DFT results

| Formula | Symmetry | Case | Method | Remark | Computed band gap [eV] | lab value |
|---|---|---|---|---|---|---|
| tetragonal SrTiO₃ | #140 | - | rev-vdW-DF2 | - | 1.93 | band gap 3.22 eV (perovskite, single crystal, 8 K, photoluminescence) |
| (111) fluorite-type NiSi₂ surface | - | 9.3 Å thick | LDA (VWN) | - | 0.00 | - |
| stishovite (SiO₂) | #136 | (110) surface plane, 12.0 Å thick | DFT (LDA) | - | 3.85 | bulk SiO2 (P42/mnm): optical gap 8.75 eV (single crystal, 290 K, optical absorption threshold) |
| AlInGa₂Zn₂O₈ | #6 | - | HSE06@PBE | - | 3.39 | - |
| β-HfNI | - | sheet, N = 3 layers | DFT (LDA) | - | 0.86 | - |
| galena (PbS) | Fm-3m | - | GW (G0W0 from PBEsol) | - | 0.77 | band gap 0.41 eV (powder, diffuse reflectance) |
| InAlP2 | Cm | - | hybrid DFT (HSE06) | - | 2.04 | Al0.5In0.5P (alloy, F-43m): smallest direct gap 2.69 eV (film, 5 K) |
| (001) MoO₂ surface | #227 | 6.1 Å thick | LDA+U | - | 0.00 | - |
| WSeTe | P63mc | sheet, 3 layers | HSEsol | - | 0.63 | - |
| (010) Hf₄CN₃ surface | #12 | 4.8 Å thick | DFT (r2SCAN) | - | 0.00 | - |
| MgZnO2 | R-3m | (10-10) surface, 4.3 Å film | DFT-PBEsol | - | 0.94 | Mg0.5Zn0.5O (alloy): band gap 4.5 eV (film, metastable solid solution) |
| PdSe2 | Pa-3 | (100) surface, 6.2 Å film | DFT (LDA) | - | 0.00 | bulk PdSe2 (Pbca): band gap 0.4 eV (thermal gap) |
| In4Y2ScAlN8 | P3m1 | - | RPBE | - | 0.95 | - |
| Mo2S3Se | Pm | sheet, 1 layer | HSE06@PBE | - | 2.26 | Mo2S3Se (alloy, P63/mmc): optical gap 1.79 eV (1 layer, photoluminescence) |
| (100) Ga₂AlP₂As surface | #119 | 3.9 Å thick | HSE06@PBE | - | 2.49 | - |
| Zn₂PBr | #160 | sheet, N = 4 layers | BLYP+D3 | - | 0.00 | - |
| ordered SnS₀.₇₅Se₀.₂₅ | #6 | sheet, N = 2 layers | HSE06@PBE | - | 1.08 | SnS0.75Se0.25 (alloy, orthorhombic, Pnma): smallest direct gap 1.2 eV (film, UV-Vis transmission) |
| (001) baddeleyite TiO₂ surface | - | 9.9 Å thick | hybrid DFT (HSE06) | - | 4.35 | bulk TiO2 (phase not stated): band gap 3.1 eV (298 K) |
| (010) ordered Ge₀.₅Si₀.₅O₂ surface | #14 | 8.7 Å thick | DFT-PBEsol | - | 2.75 | - |
| ordered In₀.₅Al₀.₅Se | - | sheet | DFT (r2SCAN) | - | 2.14 | - |
| BiTaNbGe2Sb | Imm2 | - | PBE+rVV10L | - | 0.00 | - |
| SnGeSb₄Te₈ | #12 | - | HSE06@PBE | doubtful: the step to a band edge, which was taken from another method's bands, may not hold here | 0.29 | - |
| LiFeP | #129 | - | DFT-PBE | - | 0.00 | - |
| (112̄0) Cd₂AsBr surface | #156 | 9.0 Å thick | DFT-PBEsol | - | 0.82 | - |